Computed values

At the DFT (r2SCAN) level, Fe2VSe4 (space group C2/m) shows an E$_{form}$ of -0.56 eV/atom.
At the DFT (LDA) level, Ca2Pt2Ge (space group C2/c) shows an E$_{form}$ of -1.00 eV/atom.
At the DFT (r2SCAN) level, BiGaO$_{2}$ (space group P6$_{3}$/mmc, no. 194) shows an E$_{form}$ of -1.37 eV/atom.
At the DFT (r2SCAN) level, Li$_{7}$Ba$_{2}$NiN$_{4}$ (space group Imm2, no. 44) shows an E$_{form}$ of -0.49 eV/atom.
According to r2SCAN+rVV10, CaPd$_{2}$PH (space group Cmcm, no. 63) has an E$_{form}$ of -0.81 eV/atom.
According to r2SCAN+rVV10, AgH$_{2}$As$_{3}$O$_{9}$ (space group P-1, no. 2) has an E$_{form}$ of -1.16 eV/atom.
At the r2SCAN+rVV10 level, BaIn$_{2}$Sb$_{4}$ (space group Pnma, no. 62) shows an E$_{form}$ of -0.50 eV/atom.
At the DFT (r2SCAN) level, MgHfCo$_{4}$ (space group F-43m, no. 216) shows an E$_{form}$ of -0.16 eV/atom.
According to r2SCAN+rVV10, Sr2GaSe4 (space group P21/c) has an E$_{form}$ of -1.61 eV/atom.
According to r2SCANh, Bi$_{3}$ScO$_{6}$ (space group R-3, no. 148) (spin polarisation off) has an E$_{form}$ of -1.84 eV/atom.
At the DFT (r2SCAN) level, GdPd$_{2}$O$_{4}$ (space group I4$_{1}$/a, no. 88) shows an E$_{form}$ of -1.76 eV/atom.
At the r2SCANh level, Hg$_{11}$Cd$_{12}$FeO$_{24}$ (space group C2/m, no. 12) shows an E$_{form}$ of -0.86 eV/atom.
At the DFT (r2SCAN) level, Eu$_{2}$Ti$_{2}$O$_{7}$ pyrochlore shows an E$_{form}$ of -3.34 eV/atom. When Eu2Ti2O7 (Fd-3m) is measured, the formation enthalpy is -3647 kJ/mol (powder, 298.15 K, oxide melt solution calorimetry).
According to DFT (r2SCAN), Zr$_{5}$TiN$_{6}$ (space group C2/m, no. 12) has an E$_{form}$ of -1.91 eV/atom.
At the DFT (r2SCAN) level, In$_{8}$Mo$_{12}$O$_{47}$ (space group P1, no. 1) shows an E$_{form}$ of -1.99 eV/atom.
At the DFT (r2SCAN) level, rock-salt KCl shows an E$_{form}$ of -2.24 eV/atom. In experiments on it, the formation enthalpy is -436.7 kJ/mol (298 K, Kubaschewski thermochemical tables).
At the DFT (PBEsol) level, CaNiBN (space group P4/nmm, no. 129) shows an E$_{form}$ of -0.94 eV/atom.
At the r2SCAN+rVV10 level, RbCOF$_{3}$ (space group P2$_{1}$/c, no. 14) shows an E$_{form}$ of -2.18 eV/atom.
At the DFT (r2SCAN) level, Ca$_{3}$Al$_{2}$O$_{6}$ (space group R-3, no. 148) shows an E$_{form}$ of -3.24 eV/atom. In the lab, Ca3Al2O6 (Pa-3) shows a formation enthalpy of -857.5 kcal/mol (298 K).
According to DFT (PBEsol), CuHg$_{2}$GaSe$_{4}$ (space group I-42m, no. 121) has an E$_{form}$ of -0.32 eV/atom.
At the r2SCAN+rVV10 level, HfTiC2 (space group R-3m) shows an E$_{form}$ of -1.02 eV/atom.
According to DFT (r2SCAN), HgCd2Te3 (space group Cc) has an E$_{form}$ of -0.44 eV/atom.
At the DFT (r2SCAN) level, MnFe6Co5 (space group Cmmm) shows an E$_{form}$ of -0.14 eV/atom.
According to r2SCAN+U, CaWO4 (space group I41/a) has an E$_{form}$ of -2.81 eV/atom. As measured, CaWO4 (I41/a) has a formation enthalpy of -392.5 kcal/mol (298 K).
At the r2SCAN+rVV10 level, rock-salt ZrC shows an E$_{form}$ of -1.03 eV/atom. Measurements on it find a formation enthalpy of -44.1 kcal/mol (298 K).
At the DFT (r2SCAN) level, Ti$_{5}$VC$_{4}$ (space group C2/m, no. 12) shows an E$_{form}$ of -0.77 eV/atom.
At the HSEsol level, FeIn$_{31}$O$_{32}$ (space group I4mm, no. 107) shows an E$_{form}$ of -1.41 eV/atom.
At the DFT (r2SCAN) level, TaFeP (space group Pnma, no. 62) shows an E$_{form}$ of -0.73 eV/atom.
According to DFT (r2SCAN), Bi$_{7}$CrSi$_{8}$O$_{28}$ (space group P1, no. 1) has an E$_{form}$ of -2.29 eV/atom.
According to hybrid DFT (HSE06), Ge$_{5}$Te$_{6}$ (space group R-3m, no. 166) has an E$_{form}$ of -0.03 eV/atom.
According to r2SCAN+rVV10, Ca$_{2}$DyRuO$_{6}$ (space group C2/m, no. 12) has an E$_{form}$ of -2.77 eV/atom.
At the DFT (PBEsol) level, BaScO$_{3}$ (space group Pm-3m, no. 221) shows an E$_{form}$ of -2.88 eV/atom.